DFT results

With PBEsol, we obtain for Al4CuIr [I422] a bulk modulus of 138 GPa.

With PET-OMAD-S (machine-learned potential), we obtain for CsCl-type InY a bulk modulus of 59 GPa.

Calculations on 3R-silver indium oxide with PBEsol yield a bulk modulus of 125 GPa.

As measured, Sr (Fm-3m) has a bulk modulus of 11.61 GPa (fcc, 298 K, annealed). With r²SCAN, we obtain for fcc strontium a bulk modulus of 12 GPa.

Calculations on AlN2Ti [P4/mmm] with PET-OMAD-S (machine-learned potential) yield a bulk modulus of 226 GPa.

Calculations on ScAg2In [Fm-3m] with PET-OMAD-S (machine-learned potential) yield a bulk modulus of 92 GPa.

Calculations on ordered Ga0.5In0.5N [R-3m] with PET-MAD-S 1.6 (machine-learned potential) yield a bulk modulus of 212 GPa.

Measurements on LaSb (Fm-3m) find a bulk modulus of 71.5 GPa (powder, high-pressure X-ray diffraction). Calculations on rock-salt LaSb [Fm-3m] with PBE yield a bulk modulus of 52 GPa.

With PET-OMat-S (machine-learned potential), we obtain for AlGeLi [P4/nmm] a bulk modulus of 40 GPa.

With PBEsol, we obtain for Hf2MgB6 [R-3m] a bulk modulus of 226 GPa.

Calculations on AsBIn2P2 [I-4m2] with PBEsol yield a bulk modulus of 80 GPa.

With PET-OMat-S (machine-learned potential), we obtain for WRuRhAl [P4mm] a bulk modulus of 238 GPa.

With r²SCAN, we obtain for OsRe3 [Pm-3n] a bulk modulus of 388 GPa.

With PBEsol, we obtain for CuPt-ordered Ga0.5Al0.5As [R3m] a bulk modulus of 71 GPa.

Measurements on unstrained BaSe (Fm-3m) find a bulk modulus of 39.6 GPa (298 K, isothermal). With PBEsol, we obtain for rock-salt barium selenide [Fm-3m] (biaxial ε_∥ = -0.75%, (001) plane) a bulk modulus of 43 GPa.

In the lab, unstrained MgO (cubic, Fm-3m) shows a bulk modulus of 160 GPa. Calculations on MgO [Fm-3m] (+6.75% shear strain between [001] and [110]) with PBEsol yield a bulk modulus of 158 GPa.

As measured, SnO2 (P42/mnm) has a bulk modulus of 203 GPa (polycrystal, ultrasonic). With PET-OMAD-S (machine-learned potential), we obtain for rutile stannic oxide (input structure in space group 58, Pnnm) a bulk modulus of 182 GPa.

In experiments on HfB2 (P6/mmm), the bulk modulus is 282 GPa (powder, radial X-ray diffraction under pressure). With PBEsol, we obtain for AlB2-type hafnium diboride [P6/mmm] a bulk modulus of 262 GPa.

When CaS (Fm-3m) is measured, the bulk modulus is 64 GPa (high-pressure equation of state). Calculations on rock-salt CaS [Fm-3m] (at 3 GPa) with PET-OMAD-S (machine-learned potential) yield a bulk modulus of 70 GPa.

With r²SCAN, we obtain for C2Hf2NNb [P3m1] a bulk modulus of 270 GPa.

With PET-OMAD-S (machine-learned potential), we obtain for L10 AgPd [P4/mmm] a bulk modulus of 148 GPa.

With PET-OMAD-S (machine-learned potential), we obtain for Ba3CdZn2 [P-3m1] a bulk modulus of 23 GPa.

With PBEsol, we obtain for TiAl3-type InPd3 a bulk modulus of 173 GPa.

With vdW-DF-cx, we obtain for HI3Li4 [Pm-3m] a bulk modulus of 22 GPa.

As measured, ScSb (Fm-3m) has a bulk modulus of 58 GPa (powder, synchrotron X-ray diffraction under pressure). With revTPSS, we obtain for rock-salt ScSb [Fm-3m] a bulk modulus of 70 GPa.

Calculations on MgPt [P-6m2] with PBEsol yield a bulk modulus of 135 GPa.

With PET-MAD-S 1.6 (machine-learned potential), we obtain for fluorite-type PtGa2 [Fm-3m] a bulk modulus of 109 GPa.

Calculations on Heusler Ga2IrLi with PBEsol yield a bulk modulus of 140 GPa.

Calculations on SnHfO4 [Cmmm] with PBEsol yield a bulk modulus of 208 GPa.

Measurements on LiH (Fm-3m) find a bulk modulus of 32.4 GPa. With LDA, we obtain for rock-salt lithium hydride a bulk modulus of 41 GPa.

With PBEsol, we obtain for ordered Ge0.5Si0.5C [R3m] a bulk modulus of 182 GPa.

In the lab, Nb (bcc, Im-3m) at ambient pressure shows a bulk modulus of 170.2 GPa. Calculations on bcc niobium metal (at p = 8 GPa) with PET-OMAD-S (machine-learned potential) yield a bulk modulus of 176 GPa.